DFT results

With r²SCAN, we obtain for HP3-SiS$_2$ a mass per unit volume of 2.28 g/cc, an energy relative to competing phases of 22 meV per atom and a cohesive energy of 4.26 eV per atom. Experiment gives SiS2 (Ibam) a cohesive energy of 4.21 eV per atom (heats of formation). Experiment gives SiS2 (orthorhombic, Ibam) a density of 2.04 g/cm³.

Calculations on Ba2InNbO6 (space group Fm-3m) with r²SCAN yield an aa component of the lattice thermal conductivity tensor at room temperature (BTE with r2SCAN force constants) of 5.65 W/m·K, a r2SCAN lattice thermal conductivity κ$_L$ in the b direction at room temperature from the phonon Boltzmann equation of 5.65 W/m·K, a lattice thermal conductivity along [001] at room temperature obtained by solving the BTE with r2SCAN force constants of 5.65 W/m·K, a Λ$_{50}$ at room temperature (phonon BTE, r2SCAN) of 9.0 nm, an isotopically pure average lattice thermal conductivity at room temperature (r2SCAN, BTE) of 5.66 W/m·K and a four-phonon scattering fraction for heat-carrying modes at room temperature from the Boltzmann transport equation with r2SCAN of 13.3 %.

With r²SCAN, we obtain for Sr2Ag5Ga5 (space group Pmmm) an incompressibility of 69 GPa.

With r²SCAN, we obtain for a (021) slab of Cs4 P2 Se9 (space group No. 15) a surface energy σ of 0.16 J/m^2.

With r2SCAN+rVV10, we obtain for Th5As4Te (space group R-3m) an incompressibility of 102 GPa.

Calculations on zinc blende BePo with Boltzmann equation in r2SCAN+rVV10 yield an anisotropy factor κ$_{lat}$(max)/κ$_{lat}$(min) at room temperature from the BTE with the r2SCAN meta-GGA of 1.00, a r2SCAN BTE phonon thermal conductivity κ$_{ph}$ in the direction of poorest heat conduction at room temperature of 53.77 W/m·K, a mean relative phonon linewidth at room temperature (dispersion-corrected r2SCAN) of 0.5 % and a directionally averaged lattice thermal conductivity κ$_L$ at room temperature from the r2SCAN phonon BTE of 53.77 W/m·K.

With HSE06, we obtain for Ba2NiWO6 (space group Fm-3m) a calculated min. direct gap of 4.72 eV, a mass per unit volume of 7.76 g/cc and an energy relative to competing phases of -23 meV per atom. Experimentally, Ba2NiWO6 (Fm-3m) has a band gap of 3.2 eV (powder, UV-visible diffuse reflectance).

Calculations on Al2 Mg1 N4 Si1 (space group No. 31) with DD-RSH-CAM yield a calculated DD-RSH-CAM E$_g$(min. direct) − E$_g$(fundamental) of 0.14 eV.

With HSE06, we obtain for InSb3Se6 (space group R3m) a calculated min. direct gap of 0.54 eV.

With r²SCAN, we obtain for Ta3Se (space group P4/nmm) a bulk resistivity at room temperature of 38.4 uOhm cm.

Calculations on Zn3O(SO4)2 (space group P21/m) with r²SCAN yield a high-frequency dielectric constant ε$_∞$ (r2SCAN) of 2.84.

With r2SCAN+rVV10, we obtain for Bi3 Sb1 Te6 (space group No. 160) (remark: without LO-TO splitting) a maximum zone-center phonon frequency (no LO-TO splitting) of 163 cm-1.